DFT results

Crystal, Symmetry, System, Functional, Remark, Static dielectric constant, measured
3C-SiC, F-43m, at 4 GPa, PBEsol+D3(BJ), -, 10.2, "SiC (3C, F-43m) at ambient pressure: static permittivity 9.7 (298 K)"
GaAlB2N4, Amm2, -1% uniaxial strain along [001], GGA-PBEsol, -, 10.4, -
Zn2MgO3, R3, at 5 GPa, GGA-PBEsol, -, 7.8, -
SnGeO4, Cmmm, on the lattice of TiGeO4, GGA-PBEsol, -, 11.8, -
GeSi3C4, P3m1, +1.5% biaxial strain in the (0001) plane, GGA-PBEsol, -, 10.9, -
matlockite (PbFCl), P4/nmm, -, r²SCAN, -, 45.0, -
Ti2ZrHfO8, Cm, "-3% uniaxial strain along [010], other dimensions held", r²SCAN, -, 17.0, -
marcasite-type OsP2, -, +2% uniaxial strain along [100], GGA-PBEsol, doubtful, 30.6, -
antifluorite Li2O, -, +2.4% biaxial strain in the (001) plane, GGA-PBEsol, -, 8.1, "unstrained Li2O (Fm-3m): static permittivity 8.8 (polycrystal, 298 K)"
Al2PAs, P3m1, -2% biaxial strain in the (0001) plane, r²SCAN, -, 9.7, -
TiZrPb2O6, P4mm, -, GGA-PBE, -, 154.2, "PbZr0.5Ti0.5O3 (tetragonal perovskite, mainly c-axis oriented, slight rhombohedral content, P4mm): static permittivity 250 (film, along c, 300 K, LCR meter)"
WSeTe, P6_3mc, -0.75% biaxial strain in the (0001) plane, PBE+D3(BJ), -, 15.8, -